First-principles data

| formula | symmetry | case | method | result | experiment |
|---|---|---|---|---|---|
| rock salt cadmium sulphide | Fm-3m, cubic | - | PBE+D2 | volume 19.5 Å³/atom | CdS (F-43m): volume = 24.81 Å³/atom (diffraction) |
| half-Heusler HfNiSi | - | -0.75% isotropic strain within the (001) plane | GW (G₀W₀@PBE) | theoretical minimum direct energy gap 1.929 eV | - |